{"formula": "monoclinic W4Ta2C3N3", "sg": "Cm", "xc": "DFT (PBEsol)", "volume per atom [Å3/atom]": 10}
{"formula": "rhombohedral scandium(III) oxide (Sc2O3)", "sg": "R-3c", "xc": "DFT (PBE)", "volume per atom [Å3/atom]": 12, "experiment": "Sc2O3 (Ia-3): volume 11.80 Å³/atom (diffraction)"}
{"formula": "orthorhombic titanium(II) selenide (TiSe)", "sg": "Pnma", "xc": "DFT (PBEsol)", "volume per atom [Å3/atom]": 17, "experiment": "volume 17.56 Å³/atom (diffraction)"}
{"formula": "monoclinic ZrHfCl8", "sg": "P2", "xc": "PET-OMat-S+D3(BJ) (machine-learned potential)", "volume per atom [Å3/atom]": 28}